Calculated properties

double perovskite Ba<sub>2</sub>YSbO<sub>6</sub> | r2SCAN meta-GGA | computed band gap: 4.76 eV
In2Ga2STeSe2 in Pm | r2SCAN+D3(BJ) | hole mass (harmonic mean over directions): 0.324 m_e | highest zone-centre vibration of the computed cell: 299.6 cm⁻¹ | energy of mixing from In2Ga2SSe3 and In2Ga2STe3 in the Pm structure: 8.540 meV/atom
ordered CdSe<sub>0.25</sub>Te<sub>0.75</sub> in Cmmm, #65 | PET-MAD-S 1.6 (machine-learned potential) (remark: without LO-TO splitting) | top optical phonon: 136 cm-1
LiSr<sub>4</sub>B<sub>3</sub>N<sub>6</sub> in Im-3m, #229 | SevenNet-l3i5 (machine-learned potential) | volume: 15.0 Å³/atom; vs experimental value: volume 14.80 Å³/atom (diffraction)